First-principles data

formula & space group & case & theory & result & experimental value \\
\hline
BaSc$_4$Ir$_4$ & #129 & - & r2SCAN & mass density 9.71 g/cm3; E$_{compound}$ − E$_{competing}$ phases 60 meV/atom; cohesive energy E$_c$ 6.12 eV atom⁻¹; DOS at the Fermi level 0.32 per eV per atom & - \\
BeSc$_2$Te$_4$ & #62 & - & r2SCAN+rVV10 & V/N 28.2 Å³/atom & - \\
Ag$_{23}$PbZnO$_4$(PO$_4$)$_7$ & #1 & - & r2SCANh & computed E$_{gap}$ 1.24 eV & - \\
PdPtIn$_2$ & #63 & - & r2SCAN & mass density 11.98 g/cm3; E$_{compound}$ − E$_{competing}$ phases 62 meV/atom; cohesive energy E$_c$ 4.19 eV atom⁻¹; DOS at the Fermi level 0.28 per eV per atom & - \\
AcSnGe & I41md & - & r2SCAN & mass density 7.79 g/cm3; E$_{compound}$ − E$_{competing}$ phases 51 meV/atom; cohesive energy E$_c$ 4.19 eV atom⁻¹; DOS at the Fermi level 0.34 per eV per atom & - \\
In$_7$Te$_8$I$_5$ & #1 & - & r2SCAN+rVV10 & rigidity modulus 10 GPa; tensile modulus 25 GPa & - \\
Eu$_3$GaO & #11 & - & r2SCAN & ΔH$_f$ -1.41 eV atom⁻¹ & - \\
BiZn$_6$InSn$_4$O$_6$ & #8 & - & r2SCAN+rVV10 & ΔH$_f$ -0.99 eV atom⁻¹ & - \\
thallium indium diselenide (TlInSe$_2$) & #166 & - & r2SCAN+rVV10 & K$_0$ 49 GPa & - \\
Ca$_{10}$As$_2$S$_7$ & #36 & neutral S vacancy, under sulfur-rich conditions & r2SCAN & formation energy 5.26 eV & - \\
LiLa4Te5 & I4 & - & r2SCAN+rVV10 & mass density 6.07 g/cm3; E$_{compound}$ − E$_{competing}$ phases 8 meV/atom; cohesive energy E$_c$ 4.85 eV atom⁻¹; DOS at the Fermi level 0.46 per eV per atom & - \\
lanthanum tantalate (LaTaO$_4$) & #13 & - & r2SCAN0 & V/N 13.6 Å³/atom & LaTaO4 (Cmc21): volume 13.70 Å³/atom (diffraction) \\